Calculated properties

Compound & Symmetry & Case & Theory & Result & measured \\
\hline
CuInO2 & P4mm & at 16 GPa & PET-OMat-S (machine-learned potential) & cell volume per atom 11 Å³ per atom & CuInO2 (R-3m) at ambient pressure: volume = 13.60 Å³/atom (diffraction) \\
ZrTe$_{2}$ & P$\bar{3}$m1 & ε$_{biax}$ = -1% in the (0001) plane & PBE+D3(BJ) & lowest Γ-point phonon frequency excluding acoustic modes (imaginary reported as negative) 101.5 cm-1 & - \\
Ru6BSi2 & P-62m & - & SevenNet-0 (machine-learned potential) & bulk modulus 213 GPa & - \\
LiGaS$_{2}$ & Pca2$_{1}$ & - & PET-OMAD-S+D3(BJ) (machine-learned potential) & cell volume per atom 19 Å³ per atom & LiGaS2 (Pna21): volume = 20.01 Å³/atom (diffraction) \\